Ga6NAs4Sb (Cm, monoclinic), neutral gallium-site vacancy (V_Ga) (site 3 of 6), relative to the pure elements, supercell of 36 atoms; PBEsol; formation energy: 1.34 eV
CsKMgPb (Ama2, orthorhombic); GW (G₀W₀@r2SCAN); calculated widest gap near the Fermi level: 0.251 eV; calculated gap between filled and empty levels: 0.251 eV
aluminium diboride (AlB2) (P6/mmm, hexagonal), silicon-on-aluminum substitution (Si_Al), 1 out of 8; PBEsol; substitution energy: 1.73 eV
Sn3AsTe2 (P-1, triclinic), chlorine-on-tellurium substitution (Cl_Te), 1 out of 12; LDA (remark: doubtful: it includes the strain energy of another functional's geometry); substitution energy: -1.15 eV
NbRhCo4 (F-43m, cubic), neutral cobalt-site vacancy (V_Co), relative to the pure elements, supercell of 24 atoms; PET-OMat-S (machine-learned potential); formation energy: 1.32 eV
Zn2ZrTi3O10 (Cm, monoclinic); PBEsol; volume: 11.9 Å³ per atom
Sn3CdTe4 (Cmmm, orthorhombic); PBEsol; calculated band gap: 0.00 eV; vs measured: Sn3CdTe4 (rock salt, Fm-3m): optical gap 0.8 eV (film, direct, optical transmittance)
VCr2 (I4/mmm, tetragonal); PBEsol+SOC; density of states within about 0.2 eV of the Fermi level: 0.496 states/eV per atom
PbTe2 (Pa-3), (001) surface, 7.6 Å film; HSE06; electron affinity: 3.30 eV
HgGa2Se3Te (P1, triclinic), neutral selenium antisite on the mercury site (Se_Hg), relative to the pure elements, supercell of 35 atoms; MACE-MPA-0 (machine-learned potential); formation energy: 1.29 eV
alpha-cristobalite GeO2 (P41212), H substituting for O, 1 in 16; r2SCAN; calculated widest gap near the Fermi level: 1.963 eV; calculated gap between filled and empty levels: 1.390 eV; vs measured: undoped GeO2 (rutile, P42/mnm): band gap 4.68 eV (10 K, optical absorption)
Cu7Al (Fm-3m, cubic), neutral aluminum-site vacancy (V_Al), supercell size: 32 atoms; r2SCAN; density of states within about 0.4 eV of the Fermi level: 0.292 states/eV per atom
WMo2CrN4 (P3m1), C substituting for N (site 5 of 8), 4.17% C; AM05 (remark: doubtful: the average over energy may be far from the value at the Fermi level itself, and can even change the other way); density of states within about 0.4 eV of the Fermi level: 0.486 states/eV per atom
(100) Rb2TiCl4Br2 surface (I4/mmm, tetragonal), d_slab = 10.7 Å; HSE06; electron affinity: 4.35 eV
titanium(I) fluoride (TiF) (R-3m, rhombohedral), 2D form, 1L nanosheet; rVV10; density of states within about 0.2 eV of the Fermi level: 0.363 states/eV per atom
(110) V8Au surface (I4/mmm, tetragonal), d_slab = 6.3 Å; rev-vdW-DF2 (remark: doubtful: it includes the strain energy of another functional's geometry); surface energy: 3.26 J/m²